First-principles data

At the DFT-PBEsol level, Br3 N1 Y2 (Ibam) (pressurized to 3 GPa) shows a cell volume per atom of 22.4 Å³ per atom.
As measured, unstrained Cu2O (Pn-3m) has a volume of 12.97 Å³/atom (diffraction). According to SevenNet-0+D3(BJ) (machine-learned potential), cuprite Cu<sub>2</sub>O (+2.4% equibiaxial strain in (111)) has a cell volume per atom of 12.5 Å³ per atom.
As measured, unstrained Sb1 Sn1 (Fm-3m) has a volume of 28.79 Å³/atom (diffraction). According to PET-OMAD-S (machine-learned potential), Sb1 Sn1 (P4/mmm) ([110] axis strained uniaxially by +0.75%) has a cell volume per atom of 28.3 Å³ per atom.
According to DFT-r2SCAN, Al2 B1 N6 Y3 (P3m1) has a cell volume per atom of 13.6 Å³ per atom.
According to DFT-r2SCAN, Ge3 Si1 (R3m) (-3% equibiaxial strain in (10-10)) has a cell volume per atom of 21.2 Å³ per atom.
According to SCAN, Mo2Co (Fm-3m) has a cell volume per atom of 15.3 Å³ per atom.
Experiment gives Au1 K1 Na2 O2 (Pnnm) a volume of 18.71 Å³/atom (diffraction). At the DFT-r2SCAN level, Au1 K1 Na2 O2 (I4mm) shows a cell volume per atom of 18.2 Å³ per atom.
At the PET-OMat-S+D3(BJ) (machine-learned potential) level, Hf2ZrTiS8 (P2/m) shows a cell volume per atom of 20.8 Å³ per atom.
At the rev-vdW-DF2 level, S1 Se6 Te1 Zr4 (P3m1) shows a cell volume per atom of 25.8 Å³ per atom.
At the DFT (LDA) level, S4 Ti1 Zr1 (P-3m1) (+1.2% equibiaxial strain in (0001)) shows a cell volume per atom of 19.5 Å³ per atom.
According to DFT-PBEsol, HfTiNb2Si4 (Pm) has a cell volume per atom of 15.3 Å³ per atom.
At the SevenNet-l3i5 (machine-learned potential) level, Hf2 O8 Ti1 Zr1 (P-42m) shows a cell volume per atom of 11.0 Å³ per atom.